First-principles data

r2SCAN+rVV10 run on BaInGeH [P3̄m1, #164] finished: V/N = 23.6 Å^3/atom
r²SCAN run on CeNiGa₂ [Cmcm, #63] finished: V/N = 18.6 Å^3/atom
r2SCAN+rVV10 run on CsLuS₂ [R3̄m, #166] finished: V/N = 27.4 Å^3/atom
r2SCAN+rVV10 run on TlYO₂Br₂ [Immm, #71] finished: V/N = 24.8 Å^3/atom
r²SCAN run on zirconium(IV) nitride (Zr₃N₄) [P2/m, #10] finished: V/N = 15.4 Å^3/atom; vs measured: Zr3N4 (I-43d): volume 10.94 Å³/atom (diffraction)
BEEF-vdW run on HfCoGa₅ [P4/mmm, #123] finished: V/N = 16.4 Å^3/atom
r²SCAN run on NaLuO₂ [R3̄m, #166] finished: V/N = 13.1 Å^3/atom
r²SCAN run on BiAsO4 [I41/a] finished: V/N = 12.7 Å^3/atom; vs measured: volume 12.58 Å³/atom (diffraction)
r²SCAN run on CuMgF4 [Cmmm] finished: V/N = 11.3 Å^3/atom
r2SCAN+U run on BaMn₂O₃ [Immm, #71] finished: V/N = 14.2 Å^3/atom; vs measured: volume 14.23 Å³/atom (diffraction)
r²SCAN run on InZr2SbO8 [C2/m] finished: V/N = 12.6 Å^3/atom
r²SCAN run on CeCo2GeSi [I4mm] finished: V/N = 15.9 Å^3/atom
r²SCAN run on BaBe₃O₄H₂ [Ama2, #40] finished: V/N = 8.8 Å^3/atom
r2SCAN+rVV10 run on wülfingite (zinc hydroxide) finished: V/N = 10.2 Å^3/atom; vs measured: volume 10.66 Å³/atom (120 K, diffraction)
r2SCAN+rVV10 run on zinc indium selenide (ZnIn₂Se₄) [I4̄, #82] finished: V/N = 26.8 Å^3/atom; vs measured: volume 26.60 Å³/atom (diffraction)
r²SCAN run on Cs2ZrO3 [Cmc21] finished: V/N = 26.1 Å^3/atom
r²SCAN run on Zr₂HgBiN [P3m1, #156] finished: V/N = 20.5 Å^3/atom
PBEsol run on YIr₂Si₂ [P4/nmm, #129] finished: V/N = 16.4 Å^3/atom; vs measured: volume 16.12 Å³/atom (293 K, diffraction)
r2SCAN+rVV10 run on CuZn₃Po₄ [P4̄3m, #215] finished: V/N = 30.0 Å^3/atom
r²SCAN run on Pb₃ZnP₅O₉N₅ [P1, #1] finished: V/N = 12.4 Å^3/atom
r²SCAN run on PbLa₂S₃F₂ [P4/nmm, #129] finished: V/N = 21.1 Å^3/atom
r²SCAN run on Zr₂As₃Se [P4/nmm, #129] finished: V/N = 19.6 Å^3/atom
r2SCAN+rVV10 run on gadolinium oxybromide (GdOBr) [P4/nmm, #129] finished: V/N = 20.3 Å^3/atom
r²SCAN run on thulium nickel borocarbide (TmNi₂B₂C) [I4/mmm, #139] finished: V/N = 10.5 Å^3/atom